Formula	Symmetry	System	measured	Method	Result
CdO	F-43m	+2% biaxial strain in the (110) plane	-	MACE-MPA-0 (machine-learned potential)	energy relative to the unstrained cell 4.838 meV/atom; mean in-plane stress, positive in tension 2.332 GPa
AlCr2Se6Ta	No. 146	-	-	HSEsol	computed band gap 0.00 eV
C2HfTa	No. 123	-	C2HfTa (alloy, Fm-3m): Young's modulus 523.8 GPa	optB88-vdW	density of states within about 0.2 eV of the Fermi level 0.267 states/eV per atom; mean Fermi velocity 8.027 10⁵ m/s; shear modulus (Hill average) 214.5 GPa; Young's modulus (Hill average) 513.7 GPa; elastic constant C11 553.2 GPa; elastic constant C12 178.4 GPa
LaO3Y	No. 156	-	-	HSEsol	computed band gap 5.55 eV
C2CsLuO6	No. 15	-	-	DFT-PBEsol	volume 15.1 Å³/atom
CaO6SrTi2	No. 44	-	-	DFT (LDA)	formation energy -3.56 eV/atom
CdZnS2	P63mc	+2% biaxial strain in the (10-10) plane, other dimensions held	-	DFT-PBEsol	hole mass (harmonic mean over directions) 0.366 m_e; energy relative to the unstrained cell 7.552 meV/atom; mean in-plane stress, positive in tension 2.912 GPa
CSiW2	No. 166	-	-	DFT-PBEsol	density of states within about 0.2 eV of the Fermi level 0.617 states/eV per atom; mean Fermi velocity 5.150 10⁵ m/s